Calculations on In$_{6}$SbAs$_{4}$P in Cm with BLYP+D3(BJ) yield a mixing enthalpy with respect to Cmc21 In$_{3}$As$_{2}$P and Cmc21 In$_{3}$SbAs$_{2}$ of 6.220 meV atom⁻¹.
Calculations on the neutral point defect Cu$_{\mathrm{W}}$ in TiWCu in P3m1 (27-atom supercell, elemental reference states) with RPBE (remark: doubtful: it includes the strain energy of another functional's geometry) yield a defect formation energy of -0.46 eV.
Calculations on a two-dimensional crystal of PbSnSe$_{2}$Te in R3m (thickness of 2 layers) with rVV10 yield a cleaving energy of 0.53 J m⁻².
Calculations on the neutral point defect Cu$_{\mathrm{i}}$ in WSiC$_{2}$ in P3m1 (cell size N$_{atoms}$ = 36) with GGA-PBEsol yield a max. displacement of host atoms of 1.124 Å.
With r²SCAN+rVV10, we obtain for SnPb$_{3}$Te$_{4}$ in Pm$\bar{3}$m a Θ$_{D}$ (elastic) of 195.3 K.
With r2SCAN meta-GGA, we obtain for the point defect C$_{\mathrm{N}}$ in NbZrN$_{2}$ in P$\bar{6}$m2 (substituted fraction x = 1/18) a ΔE$_{sub}$ of 1.49 eV.
Calculations on Si substituting for Ga in zinc-blende GaAs in F-43m (1 in 16) with GGA-PBEsol (remark: doubtful) yield a ΔE$_{sub}$ of 1.35 eV.
With GGA-PBEsol, we obtain for Ca3Sr in Pm-3m a DOS within ~0.4 eV of E$_{F}$ of 1.226 states/eV per atom.
Calculations on the point defect Cd$_{\mathrm{Al}}$ in B20 PtAl (substituted fraction x = 1/16) with GGA-PBEsol (remark: doubtful) yield a DOS within ~0.4 eV of E$_{F}$ of 0.242 states/eV per atom.
Calculations on ordered In0.5Ga0.5Al2BP4 in Pm, #6 with GFN1-xTB (tight binding) yield an incompressibility of 82 GPa.
Calculations on HfTiNbN$_{3}$(010) in Imm2 (6.5 Å thick film) with PET-OMat-S (machine-learned potential) yield a surface energy σ of 1.09 J m⁻².
With MS2, we obtain for a two-dimensional crystal of MgHgI$_{4}$ in P2$_{1}$/m (1-layer-thick film) a VBM depth below vacuum of 6.39 eV.
Calculations on the neutral point defect V$_{\mathrm{Se}}$ (3-fold site) in magnesium indium selenide in R$\bar{3}$m (cell size N$_{atoms}$ = 28) with rev-vdW-DF2 yield a mean radial displacement of the defect's first coordination shell (positive outward) of -0.025 Å and a max. displacement of host atoms of 0.956 Å.
With GGA-PBE, we obtain for Pb3HfZrTiO9 in Cm a harmonic mean of the directional hole effective masses of 0.758 mₑ and a mixing enthalpy with respect to Cm Pb$_{3}$Zr$_{2}$TiO$_{9}$ and Cm Pb$_{3}$Hf$_{2}$TiO$_{9}$ of 0.453 meV atom⁻¹.
Calculations on In$_{2}$AsP in P$\bar{4}$m2 with DFT-LDA yield a crystallographic density D$_{x}$ of 5.358 g/cm^3, a mean nearest-neighbour distance of 2.552 Å, a mean interatomic distance between arsenic and its 4 nearest neighbouring atoms of 2.593 Å and a mean interatomic distance between phosphorus and its 4 nearest neighbouring atoms of 2.538 Å.
Calculations on Fe$_{2}$VN$_{3}$(11$\bar{2}$0) in P3m1 (4.5 Å thick film) with GGA-PBEsol (remark: doubtful) yield a surface energy σ of 1.73 J m⁻².
Calculations on orthorhombic chromium monoboride(001) (5.8 Å thick film) with MACE-MPA-0 (machine-learned potential) yield a surface energy σ of 3.53 J m⁻².
Calculations on a sheet of InGaSe2 in P-3m1 (3 layers) with HSE03 yield a calculated smallest direct gap of 1.564 eV.
With DFT-LDA, we obtain for the neutral point defect V$_{\mathrm{Nb}}$ in niobium(IV) selenide in P6$_{3}$/mmc (24-site supercell, μ_Nb at the Nb-rich limit) (remark: doubtful: it includes the strain energy of another functional's geometry) a defect formation energy of 4.21 eV.
Calculations on CsTlTiF$_{6}$ in P3m1 with SCAN (remark: doubtful) yield a harmonic mean of the directional hole effective masses of 2.658 mₑ.
Calculations on Hf$_{4}$AgCu in C2/m with DFT-LDA (remark: doubtful: it includes the strain energy of another functional's geometry) yield a formation energy per atom of -0.12 eV atom⁻¹.
With PBEsol+SOC, we obtain for B3 magnesium telluride(110) (4.6 Å thick film) a CBM depth below vacuum of 3.13 eV.
Calculations on the (001) surface of ReSTe in F-43m (5.1 Å film) with GGA-PBE yield a surface energy σ of 0.50 J m⁻².
With PET-OMAD-S (machine-learned potential), we obtain for eta2-AlCu(100) in C2/m (13.7 Å thick film) a surface energy σ of 1.44 J m⁻².
Calculations on a neutral Hf vacancy in Hf2CN in R-3m (52-atom cell) with r2SCAN meta-GGA yield a DOS within ~0.4 eV of E$_{F}$ of 0.181 states/eV per atom.
With r2SCAN meta-GGA, we obtain for gold a DOS within ~0.4 eV of E$_{F}$ of 0.288 states/eV per atom.
Calculations on the neutral point defect V$_{\mathrm{W}}$ in hexagonal tungsten silicide in P6$_{2}$22 (27-site supercell, μ_W at the W-rich limit) with r2SCAN meta-GGA (remark: doubtful: it includes the strain energy of another functional's geometry) yield a defect formation energy of 2.21 eV.
Calculations on Mg3Al3Cd in Cm with PET-OMat-S (machine-learned potential) yield a V/N of 19.9 Å3/atom.
When SrHfO3 (Pnma) is measured, the formation enthalpy is -1784 kJ/mol (298 K, Kubaschewski's thermochemical tables). With GGA-PBE, we obtain for strontium hafnium oxide in Imma a formation energy per atom of -3.41 eV atom⁻¹.
With PBE+D3(BJ), we obtain for a two-dimensional crystal of Bi$_{2}$InSbTe$_{3}$Se$_{3}$ a CBM depth below vacuum of 4.73 eV.
Calculations on the point defect As$_{\mathrm{Ge}}$ (next to 2 Ge and 8 Mo) in Mo$_{5}$Ge$_{3}$ in I4/mcm (with 16.7% arsenic) with RPBE yield a DOS within ~0.4 eV of E$_{F}$ of 0.732 states/eV per atom.
With MACE-MPA-0 (machine-learned potential), we obtain for Al$_{2}$Ga$_{2}$PAs$_{2}$Sb in Cm an incompressibility of 67 GPa.